At the PBEsol level, tetragonal SnTa in I4/mmm shows a D(E) averaged from about 0.2 eV below to about 0.2 eV above EF of 0.768 states/eV per atom, an average band velocity magnitude at EF of 3.978 10⁵ m/s, a Drude plasma energy ħω_p averaged over directions of 4.337 eV, a basal-plane Drude plasma energy ħω_p of 4.956 eV, a free-carrier plasma energy in the c direction of 2.700 eV and a ρ0λ averaged over transport directions of 13.03 10⁻¹⁶ Ω m².

According to HSE06, orthorhombic TiAu2BaTe4 in I222 has a calculated min. direct gap of 1.415 eV and a harmonic average of the effective mass of holes over crystal directions of 0.443 m₀.

According to BLYP, cubic Cu7P in Fm-3m has a heat of formation of 0.09 eV per atom.

According to MACE-MPA-0 (machine-learned potential), cubic NbScSr2O6 in Fm-3m (at the lattice parameters of Ba2ScNbO6) has a lowest optical-branch frequency at the BZ center (negative for an imaginary mode) of -130.9 cm-1.

According to HSE06, orthorhombic SnHgAg2S2Se2 in Fmm2 ((001) plane strained biaxially by +2.4%) has a volume of 26.9 A^3/atom.

At the PBEsol level, monoclinic ZrInCsF6 in C2 (remark: doubtful) shows a harmonic average of the effective mass of holes over crystal directions of 4.667 m₀.

According to r²SCAN, orthorhombic AlGa4Sb5 in Imm2 has a volume of 29.0 A^3/atom.

At the rev-vdW-DF2 level, cubic HfV4Zr in F-43m (at the lattice parameters of ZrV4W) (remark: doubtful: the average over energy may be far from the value at the Fermi level itself, and can even change the other way) shows a D(E) averaged from about 0.2 eV below to about 0.2 eV above EF of 1.681 states/eV per atom.

According to DD-RSH-CAM, monoclinic Al2TeS2 in Cc has a calculated E_gap of 2.39 eV.

According to HSE06, rhombohedral LaCsS2 in R3m has a calculated E_gap of 3.43 eV.

According to PBEsol, tetragonal AlNaSe2 in I-42d has a heat of formation of -1.00 eV per atom.

At the r²SCAN level, C3Si11 in R3m shows a heat of formation of 0.29 eV per atom.

At the r2SCAN+rVV10 level, paramontroseite vanadium dioxide in Pnma ((010) plane strained biaxially by +2.4%) shows a net magnetization of 0.33 μB per atom.

According to SOGGA, Ca4MgCdPd4 in C2/m has a volume of 21.9 A^3/atom.

According to r²SCAN, cubic FeBaO3 in Pm-3m ((001) plane strained biaxially by -0.75%) has a net magnetization of 0.80 μB per atom. As measured, unstrained FeBaO3 (cubic perovskite, Pm-3m) has a saturation moment per atom of 0.7 μB (powder, in a saturating field, magnetisation).

At the r²SCAN level, tetragonal In2Ti6N in P4/mmm shows a heat of formation of -0.62 eV per atom.